ZnFe5O8 in F-43m
functional: WC
remark: doubtful: it includes the strain energy of another functional's geometry
enthalpy of formation: -1.29 eV per atom

ScRuGa2 in Fm-3m
functional: PBEsol
enthalpy of formation: -0.57 eV per atom

Co3PdGeSi3 in Pm
functional: rev-vdW-DF2
remark: doubtful: it includes the strain energy of another functional's geometry
enthalpy of formation: -0.46 eV per atom

VScPb2O6 in P4/mmm
functional: PBEsol
enthalpy of formation: -2.11 eV per atom

magnesium orthotitanate (Mg2TiO4) in P-3m1
functional: PBEsol
enthalpy of formation: -2.85 eV per atom
lab value: Mg2TiO4 (Fd-3m): formation enthalpy = -2164 kJ/mol, or -3.2041 eV/atom (298 K)

yttrium tantalate (YTaO4) in P-4m2
functional: r2SCAN
remark: doubtful: it includes the strain energy of another functional's geometry
enthalpy of formation: -3.33 eV per atom
lab value: YTaO4 (M' monoclinic, P2/c): formation enthalpy = -2067 kJ/mol (powder, 298 K, oxide melt solution calorimetry with literature oxide enthalpies)

ZrCo2Si6 in P-3m1
functional: PBEsol
remark: doubtful: it includes the strain energy of another functional's geometry
enthalpy of formation: -0.53 eV per atom

Mg5S3Se2 in R3m
functional: LDA
enthalpy of formation: -1.42 eV per atom

copper cobalt tin sulfide (Cu2CoSnS4) in C2
functional: PBEsol
enthalpy of formation: -0.37 eV per atom

Cu2OSe in P3m1
functional: PBEsol
enthalpy of formation: -0.17 eV per atom

AlIn2As2Sb in P3m1
functional: PBEsol
enthalpy of formation: -0.15 eV per atom

silver thiophosphate (Ag3PS4) in Pmn21
functional: PET-OMat-S (machine-learned potential)
enthalpy of formation: -0.20 eV per atom

cesium strontium bromide (CsSrBr3) in Pnma
functional: PBE
enthalpy of formation: -2.12 eV per atom

PbGe5C2 in P3m1
functional: PET-OMat-S (machine-learned potential)
remark: doubtful: it includes the strain energy of another functional's geometry
enthalpy of formation: 0.61 eV per atom

Cd4Zn2SeTe5 in Pmm2
functional: PBEsol
enthalpy of formation: -0.40 eV per atom

MoVSe3S in P3m1
functional: r2SCAN+rVV10
remark: doubtful: it includes the strain energy of another functional's geometry
enthalpy of formation: -0.86 eV per atom

Sn2LaNaO6 in I-42m
functional: BLYP
enthalpy of formation: -2.04 eV per atom

HfZrPbBaO6 in Pmmm
functional: MACE-MPA-0 (machine-learned potential)
enthalpy of formation: -3.04 eV per atom

germanium disulfide (GeS2) in Pa-3
functional: PET-MAD-S 1.6 (machine-learned potential)
remark: doubtful: it includes the strain energy of another functional's geometry
enthalpy of formation: 0.01 eV per atom
lab value: GeS2 (P21/c): formation enthalpy = -125 kJ/mol (at 298 K, by fluorine bomb calorimetry)

Zn3SSeTe in P3m1
functional: SevenNet-l3i5 (machine-learned potential)
enthalpy of formation: -0.62 eV per atom

sodium borohydride (NaBH4) in Cmcm
functional: AM05
remark: doubtful: it includes the strain energy of another functional's geometry
enthalpy of formation: -0.26 eV per atom
lab value: NaBH4 (Fm-3m): formation enthalpy = -45.53 kcal/mol (298 K)

CaGeP2 in P3m1
functional: PET-OMat-S (machine-learned potential)
enthalpy of formation: -0.24 eV per atom

TaWS3Se in P3m1
functional: LDA
remark: doubtful: it includes the strain energy of another functional's geometry
enthalpy of formation: -0.99 eV per atom

MnBe3NaF9 in P-6c2
functional: PBE+U
enthalpy of formation: -3.37 eV per atom

Cd2SSe in P3m1
functional: PET-MAD-S 1.6 (machine-learned potential)
enthalpy of formation: -0.79 eV per atom

Al2LaBaGe2 in Pmm2
functional: r2SCAN
remark: doubtful: it includes the strain energy of another functional's geometry
enthalpy of formation: -0.63 eV per atom

Sn4Ge9Pb3 in P3m1
functional: PET-OMAD-S (machine-learned potential)
enthalpy of formation: 0.17 eV per atom

ReSSe in P63mc
functional: r2SCAN
remark: doubtful: it includes the strain energy of another functional's geometry
enthalpy of formation: -0.20 eV per atom

AuIn2Ag in Cmmm
functional: PET-OMat-S (machine-learned potential)
enthalpy of formation: -0.01 eV per atom

Ga7Pd3 in Im-3m
functional: r2SCAN
enthalpy of formation: -0.42 eV per atom

VSi4C4Sn in P3m1
functional: r2SCAN
remark: doubtful: it includes the strain energy of another functional's geometry
enthalpy of formation: 0.23 eV per atom

WRuCN in P3m1
functional: SevenNet-l3i5 (machine-learned potential)
enthalpy of formation: 0.19 eV per atom